Calculated properties

| Formula | Space group | Method | Remark | Result | measured |
|---|---|---|---|---|---|
| BaTaO3 | Pm-3m | DFT (PBE) | - | ν_H 0.277; speed of sound (longitudinal, polycrystalline) 5.891 km s⁻¹; polycrystalline transverse sound velocity 3.273 km s⁻¹; θ_D from elastic constants 449.9 K | - |
| CsCl-type ThAs | - | DFT (r2SCAN) | - | ν_H 0.341; speed of sound (longitudinal, polycrystalline) 3.777 km s⁻¹; polycrystalline transverse sound velocity 1.854 km s⁻¹; θ_D from elastic constants 213.9 K | - |
| spinel CdCr2S4 | Fd-3m | DFT (PBE) | - | ν_H 0.328; speed of sound (longitudinal, polycrystalline) 5.465 km s⁻¹; polycrystalline transverse sound velocity 2.767 km s⁻¹; θ_D from elastic constants 342.6 K | Debye temperature = 415 K (calorimetric, from heat capacity, 172-673 K) |
| diamond-cubic Ge | Fd-3m | DFT (PBEsol) | - | ν_H 0.213; speed of sound (longitudinal, polycrystalline) 4.999 km s⁻¹; polycrystalline transverse sound velocity 3.018 km s⁻¹; θ_D from elastic constants 350.3 K | Poisson's ratio = 0.28, longitudinal speed of sound = 5400 m/s (low frequency), transverse speed of sound = 3.1 km/s (293 K), Debye temperature = 378 K (diamond, 0 K) |
| K4SeS4 | P-43m | MACE-MPA-0 (machine-learned potential) | - | ν_H 0.313; speed of sound (longitudinal, polycrystalline) 3.556 km s⁻¹; polycrystalline transverse sound velocity 1.854 km s⁻¹; θ_D from elastic constants 194.9 K | - |
| B1 InN | - | DFT (PBEsol) | - | ν_H 0.255; speed of sound (longitudinal, polycrystalline) 6.110 km s⁻¹; polycrystalline transverse sound velocity 3.502 km s⁻¹; θ_D from elastic constants 498.4 K | InN (wurtzite, P63mc): Debye temperature = 660 K (calorimetric, calorimetry) |
| B1 ZrN | - | DFT (r2SCAN) | - | ν_H 0.251; speed of sound (longitudinal, polycrystalline) 8.096 km s⁻¹; polycrystalline transverse sound velocity 4.665 km s⁻¹; θ_D from elastic constants 672.3 K | Poisson's ratio = 0.22 (sound velocity), Debye temperature = 515 K (B1, calorimetric, computed per mole of metal atoms, not per mole of all atoms, low-temperature specific heat) |
| Tl2Te5 | I4/m | DFT (PBEsol) | doubtful | ν_H 0.265; speed of sound (longitudinal, polycrystalline) 2.135 km s⁻¹; polycrystalline transverse sound velocity 1.207 km s⁻¹; θ_D from elastic constants 124.1 K | - |
| α-Sn | - | DFT (r2SCAN) | - | ν_H 0.256; speed of sound (longitudinal, polycrystalline) 3.724 km s⁻¹; polycrystalline transverse sound velocity 2.131 km s⁻¹; θ_D from elastic constants 214.8 K | Debye temperature = 210 K (gray); Sn (I41/amd): longitudinal speed of sound = 3380 m/s (293 K), transverse speed of sound = 1670 m/s (298 K, rolled); Sn (tetragonal, I41/amd): Poisson's ratio = 0.33 (298 K) |
| delta-HfN | - | DFT (r2SCAN) | - | ν_H 0.253; speed of sound (longitudinal, polycrystalline) 6.063 km s⁻¹; polycrystalline transverse sound velocity 3.486 km s⁻¹; θ_D from elastic constants 509.4 K | Poisson's ratio = 0.25 (cubic), Debye temperature = 291 K (NaCl type, 298 K, diffraction, X-ray Debye-Waller factors) |
| rock-salt TiN | - | r2SCAN+rVV10 | - | ν_H 0.236; speed of sound (longitudinal, polycrystalline) 10.14 km s⁻¹; polycrystalline transverse sound velocity 5.960 km s⁻¹; θ_D from elastic constants 931.0 K | Poisson's ratio = 0.19 (cubic), longitudinal speed of sound = 9.4 km/s (Brillouin scattering), transverse speed of sound = 5.72 km/s (Brillouin scattering), Debye temperature = 636 K (B1, calorimetric, computed per mole of metal atoms only, low-temperature specific heat) |
| MnCo3 | Pmmm | DFT (PBE) | - | ν_H 0.243; speed of sound (longitudinal, polycrystalline) 6.069 km s⁻¹; polycrystalline transverse sound velocity 3.538 km s⁻¹; θ_D from elastic constants 529.9 K | - |
| fcc Li | - | rSCAN | - | ν_H 0.313 | Li (phase not stated): Poisson's ratio = 0.359 (83 K) |
| ZB InP | - | DFT-LDA | - | ν_H 0.293; speed of sound (longitudinal, polycrystalline) 4.890 km s⁻¹; polycrystalline transverse sound velocity 2.643 km s⁻¹; θ_D from elastic constants 300.8 K | Poisson's ratio = 0.36, longitudinal speed of sound = 5.13 km/s, transverse speed of sound = 3.1 km/s (zincblende, 300 K), Debye temperature = 412 K (sphalerite, 140 K, calorimetric, from heat capacity at the stated temperature) |
| rock-salt CaSe | Fm-3m | DFT-LDA | - | ν_H 0.233; speed of sound (longitudinal, polycrystalline) 5.119 km s⁻¹; polycrystalline transverse sound velocity 3.019 km s⁻¹; θ_D from elastic constants 343.4 K | - |
| zinc-blende GaP | F-43m | MACE-MPA-0 (machine-learned potential) | - | ν_H 0.281; speed of sound (longitudinal, polycrystalline) 5.811 km s⁻¹; polycrystalline transverse sound velocity 3.209 km s⁻¹; θ_D from elastic constants 386.5 K | Poisson's ratio = 0.31 (single crystal), longitudinal speed of sound = 6.33 km/s, transverse speed of sound = 3.75 km/s, Debye temperature = 445 K (zincblende) |